Computed values

With DFT-r2SCAN, we obtain for Bi2Ti4O11 (bismuth tetratitanate) in C2/m (remark: without LO-TO splitting) a top zone-centre optical mode of 898 cm^-1.
With DFT-HSE06, we obtain for Nb2AuC in R-3m (+1.5% biaxial strain in the (10-10) plane, other dimensions held) (remark: without LO-TO splitting) a top zone-centre optical mode of 658 cm^-1.
With HSE06+D3(BJ), we obtain for GeBiTe3 in R-3 (remark: without LO-TO splitting) a top zone-centre optical mode of 301 cm^-1.
With DFT-PBEsol, we obtain for Sr2Ca2P2S in I4/mmm (remark: without LO-TO splitting) a top zone-centre optical mode of 468 cm^-1.
Calculations on CdHgZn2Se4 in P3m1 (at 6 GPa) with Stillinger-Weber (force field) (remark: without LO-TO splitting) yield a top zone-centre optical mode of 348 cm^-1.
Calculations on Ti4Zn in I4/mmm with SevenNet-l3i5 (machine-learned potential) (remark: without LO-TO splitting) yield a top zone-centre optical mode of 200 cm^-1.
With DFT-PBEsol, we obtain for VRhGa in I4mm (remark: without LO-TO splitting) a top zone-centre optical mode of 298 cm^-1.
Calculations on Mn3N in P-6m2 with DFT-HSE06 (remark: without LO-TO splitting) yield a top zone-centre optical mode of 652 cm^-1.
With PET-MAD-S 1.6 (machine-learned potential), we obtain for GaInNAs in Pmn21 (remark: without LO-TO splitting) a top zone-centre optical mode of 565 cm^-1.
Calculations on CaZrP2O8 in P-3m1 with SevenNet-0 (machine-learned potential) (remark: without LO-TO splitting) yield a top zone-centre optical mode of 1168 cm^-1.
Calculations on CoBi2O6 in P-31m with SevenNet-l3i5 (machine-learned potential) (remark: without LO-TO splitting) yield a top zone-centre optical mode of 490 cm^-1.
Calculations on CsBrCl2 in R-3m with DFT (LDA) (remark: without LO-TO splitting) yield a top zone-centre optical mode of 282 cm^-1.
Calculations on KNbO3 (potassium niobate) in P4mm with DFT-PBEsol (remark: without LO-TO splitting) yield a top zone-centre optical mode of 587 cm^-1. Measurements on KNbO3 (orthorhombic perovskite, Amm2) find a highest zone-centre phonon of 600 cm⁻¹ (ceramic, 300 K, Raman).
With DFT-r2SCAN, we obtain for Ba6S5Te in C2/m (+4.5% shear strain between [001] and [010]) (remark: without LO-TO splitting) a top zone-centre optical mode of 219 cm^-1.
Calculations on InAl3N3Sb in Pm with DFT-PBEsol (remark: without LO-TO splitting) yield a top zone-centre optical mode of 758 cm^-1.
With DFT-PBEsol, we obtain for YSi2TaS8 in I-4m2 (remark: without LO-TO splitting) a top zone-centre optical mode of 605 cm^-1.
With DFT-PBEsol, we obtain for AlB7N8 in P3m1 (+0.5% biaxial strain in the (0001) plane) (remark: without LO-TO splitting) a top zone-centre optical mode of 1253 cm^-1.
With DFT-r2SCAN, we obtain for Ti4Co3Cu in Pmmm (+4.5% shear strain between [100] and [010]) (remark: doubtful; without LO-TO splitting) a top zone-centre optical mode of 299 cm^-1.
Calculations on LiCu3 in Pm-3m (+3.6% shear strain between [110] and [001]) with SevenNet-0 (machine-learned potential) (remark: without LO-TO splitting) yield a top zone-centre optical mode of 455 cm^-1.
Calculations on Y4NbV3Si4 in I-42m (on the lattice of Sc4NbV3Si4) with DFT-PBEsol (remark: without LO-TO splitting) yield a top zone-centre optical mode of 412 cm^-1.
With DFT-PBEsol, we obtain for Al3B2NAs4 in R3m (remark: without LO-TO splitting) a top zone-centre optical mode of 664 cm^-1.
With PET-OMAD-S (machine-learned potential), we obtain for Hg2GePbBi4 in I-4 (remark: without LO-TO splitting) a top zone-centre optical mode of 171 cm^-1.
Calculations on KMgRhCl6 in P312 with DFT-r2SCAN (remark: without LO-TO splitting) yield a top zone-centre optical mode of 334 cm^-1.
Calculations on WPt3 in Pm-3m with HSE03 (remark: without LO-TO splitting) yield a top zone-centre optical mode of 163 cm^-1.
Calculations on NbCu3 in I4/mmm with PET-OMat-S (machine-learned potential) (remark: without LO-TO splitting) yield a top zone-centre optical mode of 232 cm^-1.
Calculations on Li6InSn in P-6m2 with DFT-PBEsol (remark: without LO-TO splitting) yield a top zone-centre optical mode of 369 cm^-1.
With PET-MAD-S 1.6 (machine-learned potential), we obtain for rock salt tantalum carbide (-1.5% uniaxial strain along [111]) (remark: without LO-TO splitting) a top zone-centre optical mode of 521 cm^-1.
With PET-MAD-S 1.6 (machine-learned potential), we obtain for MoNb2CN2 in I4/mmm (remark: without LO-TO splitting) a top zone-centre optical mode of 704 cm^-1.
Calculations on Sc2HfS4 in Cmmm with DFT-HSE06 (remark: without LO-TO splitting) yield a top zone-centre optical mode of 352 cm^-1.
Calculations on AlNbO4 (aluminum niobate) in F-43m with DFT-PBEsol (remark: without LO-TO splitting) yield a top zone-centre optical mode of 1029 cm^-1.
Calculations on Ti4V in I4/m with DFT-PBEsol (remark: without LO-TO splitting) yield a top zone-centre optical mode of 224 cm^-1.
Calculations on AcRhH6 in R-3m (-2% biaxial strain in the (0001) plane) with PET-OMat-S+D3(BJ) (machine-learned potential) (remark: without LO-TO splitting) yield a top zone-centre optical mode of 1961 cm^-1.